{"formula": "ZrTi3Ge2", "sg": "I4mm", "case": "(112) surface", "xc": "DFT-r2SCAN", "surface energy γ [J/m²]": 1.69}
{"formula": "TiSn9O20", "sg": "C2/m", "xc": "AMSET without the carriers' screening of phonons (r²SCAN's bands fitted to HSE06's, with spin-orbit coupling)", "thermoelectric power from AMSET for 10¹⁹ holes/cm³ at 900 K [uV/K]": 458, "polar optical phonon scattering rate of holes in the pure crystal at 900 K [per ps]": 810.8, "ratio of POP to total scattering rate for holes in the pristine crystal at T = 900 K [%]": 99}
{"formula": "MoGeAs", "sg": "C2/m, No. 12", "xc": "DFT-r2SCAN", "formation energy [eV atom⁻¹]": -0.16}
{"formula": "In6Se7", "sg": "P21/m", "xc": "DFT-HSE06", "calculated bandgap energy [eV]": 0.42, "experiment": "band gap = 0.52 eV (thermal activation of intrinsic conductivity)"}
{"formula": "2H-MoSe2(0001) surface", "sg": "P63/mmc, No. 194", "xc": "r²SCAN+rVV10", "valence band maximum below the vacuum level [eV]": 5.36}
{"formula": "Ga2GeSe", "sg": "P-4m2, No. 115", "xc": "QSGW with the vertex", "vertex-corrected QSGW band gap [eV]": 1.11, "Eg^dir (QSGW + vertex) [eV]": 1.11}
{"formula": "HoAu3Al7", "sg": "R-3c", "case": "wavelength: 633, thickness: 10", "xc": "PBEsol, from the optical spectrum", "plasma frequency of the conduction electrons [eV]": 3.65}
{"formula": "Bi2O3", "sg": "P-421c", "xc": "r²SCAN+rVV10", "formation energy [eV atom⁻¹]": -1.33, "experiment": "Bi2O3 (monoclinic, P21/c): formation enthalpy = -574 kJ/mol (298 K)"}